Simulation summary

Sn2IrO6 (Pmn2_1, orthorhombic); r2SCAN+rVV10; volume: 12 Å³ per atom
Fe4S3 (Pmma); r2SCAN+rVV10; volume: 17 Å³ per atom
Mg5Mn3O8 (R-3m, rhombohedral); r2SCAN+U; volume: 10 Å³ per atom
Cr4Sb2P3 (Pm); r2SCAN+rVV10; volume: 17 Å³ per atom
CuHgPCl (C2/m, monoclinic); r2SCAN+rVV10; volume: 27 Å³ per atom
Sc7Pd3H8 (P4/mmm, tetragonal); r²SCAN; volume: 12 Å³ per atom
ZrSnGe2 (P2_1/c, monoclinic); r²SCAN; volume: 21 Å³ per atom
La2ThSi3O11 (Pn-3); r²SCAN; volume: 11 Å³ per atom
Mg2NbN3 (C2/c, monoclinic); r²SCAN; volume: 12 Å³ per atom
MgSc2Te4 (C2/m); r2SCAN+rVV10; volume: 29 Å³ per atom
delafossite copper tantalum nitride (R-3m, rhombohedral); r²SCAN; volume: 12 Å³ per atom [observed: volume 12.38 Å³/atom (293 K, diffraction)]
SrNi2C2 (Pm, monoclinic); r²SCAN; volume: 13 Å³ per atom
Ga2GeS (I-42d, tetragonal); r2SCAN+rVV10; volume: 22 Å³ per atom
HfCuAg2 (Cmcm); r²SCAN; volume: 17 Å³ per atom
SrLaAlTiO6 (F-43m); B3LYP; volume: 12 Å³ per atom
Ho2CrO5 (Pnma, orthorhombic); r2SCANh; volume: 13 Å³ per atom
ScIn3S6 (I-4m2, tetragonal); r2SCAN+rVV10; volume: 23 Å³ per atom
VSb3S6 (Pmn2_1, orthorhombic); r2SCAN+rVV10; volume: 23 Å³ per atom
InZr3N5 (Cm, monoclinic); r²SCAN; volume: 14 Å³ per atom
CaAl3P3 (P6_3mc, hexagonal); r²SCAN; volume: 21 Å³ per atom
Mo9Ge (R-3m), no spin; r²SCAN; volume: 15 Å³ per atom
La2V5Sb3 (Amm2, orthorhombic); r2SCAN+rVV10; volume: 23 Å³ per atom
Sr5C2Te (Cm, monoclinic); r²SCAN; volume: 38 Å³ per atom
Pd3B2 (Pmn2_1, orthorhombic); r²SCAN; volume: 12 Å³ per atom